compound & theory & formation energy per atom [eV/atom] & experimental value \\
\hline
rocksalt UN & DFT-LDA & -1.47 & formation enthalpy = -290.4 kJ/mol (298.15 K, fluorine bomb calorimetry) \\